{"compound": "GaHfTa2N2", "space_group": "P63/mmc", "method": "r²SCAN", "volume [Å³/atom]": 13}
{"compound": "EuYCl4", "space_group": "C2/c, no. 15", "method": "r²SCAN+rVV10", "volume [Å³/atom]": 25}
{"compound": "Na3Zn2NiF9", "space_group": "P-3m1, no. 164", "method": "r²SCAN+U", "volume [Å³/atom]": 12}
{"compound": "Ti7S12", "space_group": "P-1, no. 2", "method": "r²SCAN", "volume [Å³/atom]": 19}
{"compound": "SrCu4Ga6", "space_group": "P-6m2, no. 187", "method": "r²SCAN", "volume [Å³/atom]": 16}
{"compound": "CsYMnTe3", "space_group": "Cmcm, no. 63", "method": "r²SCAN+rVV10", "volume [Å³/atom]": 36}
{"compound": "V4SiTe4", "space_group": "Pbam", "method": "r²SCAN+rVV10", "volume [Å³/atom]": 23}
{"compound": "Gd3AmZr4O14", "space_group": "R-3m, no. 166", "method": "r²SCAN", "volume [Å³/atom]": 14}
{"compound": "Ni5RuPt6", "space_group": "Immm", "method": "r²SCAN", "volume [Å³/atom]": 13}
{"compound": "Sr3Pd4Zn2", "space_group": "C2/m", "method": "r²SCAN", "volume [Å³/atom]": 23}
{"compound": "Cs2PdNp3O12", "space_group": "R-3m, no. 166", "method": "r²SCAN+U", "volume [Å³/atom]": 17}
{"compound": "CaGa2Al2", "space_group": "P4/nmm, no. 129", "method": "r²SCAN", "volume [Å³/atom]": 20, "measured": "CaGa2Al2 (I4/mmm): volume 20.16 Å³/atom (diffraction)"}